compound, space group, case, theory, remark, result, lab value
rhombohedral Ca8ZnCdO10, R-3m, -, MACE-MPA-0 (machine-learned potential), -, cell volume per atom 14 A^3/atom, -
rhombohedral MnCoFe6, R-3m, -, MACE-MPA-0 (machine-learned potential), without LO-TO splitting, highest phonon wavenumber at q = 0 (without LO–TO splitting) 247 1/cm, -
WC-type niobium mononitride, P-6m2, -, PET-OMAD-S (machine-learned potential), -, cell volume per atom 11 A^3/atom, volume 10.44 Å³/atom (diffraction)
trigonal WMoS3Se, P3m1, -, GW (G₀W₀@LDA), doubtful, calculated electronic band gap 1.3 eV, -
luberoite (Pt5Se4), -, under biaxial strain of -1.5% in the (001) plane, r2SCAN, -, a-axis length 6.515 Å; length of lattice vector b 4.588 Å; unit-cell edge length c 11.36 Å; D_calc 12.87 g/cc; avg. NN distance rNN 2.433 Å; minimum first-shell coordination distance d_min of Pt 2.426 Å, "Pt5Se4 (P21/c): a = 6.584, b = 4.602, c = 11.1 Å (single crystal, X-ray diffraction, on the paper's own axes); unstrained Pt5Se4 (luberoite, P21/c): density 13.02 g/cm³ (calculated from X-ray cell)"
tetragonal BaMn2SnO6, P4/mmm, -, PBEsol, -, cell volume per atom 11 A^3/atom, -
monoclinic ordered Sn0.25Ge0.75O2, C2/m, [001] axis strained uniaxially by +1%, HSE06@PBE, -, calculated electronic band gap 3.4 eV, -
tetragonal Ni9Pt2Co, P4/mmm, -, MACE-MPA-0 (machine-learned potential), -, bulk modulus K 219 GPa, -